Computed values

orthorhombic Al4Ge3O12 [I222, No. 23] was studied in DFT (r2SCAN), where its K_0 equals 176 GPa.
hexagonal W2IrN [P-6m2, No. 187] was studied in DFT (r2SCAN), where its K_0 equals 381 GPa.
Within DFT (r2SCAN), tetragonal Ag5AlS4 [I-4, No. 82] is found to have a K_0 of 59 GPa.
Within DFT (r2SCAN), monoclinic K8Zn11GeS16 [C2, No. 5] is found to have a K_0 of 30 GPa.
tetragonal PtGe3O8 [P-421m, No. 113] was studied in DFT (r2SCAN), where its K_0 equals 256 GPa.
cubic NiAlP [F-43m, No. 216] was studied in DFT (r2SCAN), where its K_0 equals 149 GPa.
Hf5Hg3N3 [P3m1] was studied in DFT (r2SCAN), where its K_0 equals 155 GPa.
orthorhombic YZrRh2 [Amm2, No. 38] was studied in DFT (r2SCAN), where its K_0 equals 128 GPa.
tetragonal Hf5Ru8In5 [I4/m, No. 87] was studied in DFT (r2SCAN), where its K_0 equals 151 GPa.
Within DFT (r2SCAN), orthorhombic K2BeS2 [Ibam, No. 72] is found to have a K_0 of 31 GPa.
Within DFT (r2SCAN), orthorhombic Ta3Si [Pnma, No. 62] is found to have a K_0 of 213 GPa.
triclinic K8Na2In2OS7 [P1, No. 1] was studied in r2SCAN+rVV10, where its K_0 equals 24 GPa.
monoclinic ZnInGaO4 (indium gallium zinc oxide) [P2/m, No. 10] was studied in DFT (r2SCAN), where its K_0 equals 177 GPa.
orthorhombic Na2ZnSe2 [Ibam, No. 72] was studied in r2SCAN+rVV10, where its K_0 equals 32 GPa.
In the lab, Li2IrO3 (C2/m) shows a bulk modulus of 106 GPa (single crystal, synchrotron single-crystal XRD to 3.8 GPa). Within DFT (r2SCAN), triclinic Li2IrO3 (lithium iridate) [P-1, No. 2] is found to have a K_0 of 133 GPa.
rhombohedral Pb3MgSe4 [R-3m, No. 166] was studied in r2SCAN+rVV10, where its K_0 equals 57 GPa.